HgPH$_3$ (P2$_1$/m, No. 11), ultrathin sheet, 1 ML by HISS+SOC → theoretical E$_g$ 3.0 eV
NaBa$_3$P (P6$_3$/mmc, No. 194) by PBEsol → theoretical E$_g$ 0.0 eV
In$_3$PAs$_2$ (P$\bar{3}$m1, No. 164) by r2SCAN → theoretical E$_g$ 0.0 eV; vs measured: In3PAs2 (alloy, F-43m): band gap 0.7 eV (0 K, transmission edge and photoluminescence)
GaAlCl4 (P21/c), (001) surface, 9.4 Å film by r2SCAN → theoretical E$_g$ 4.9 eV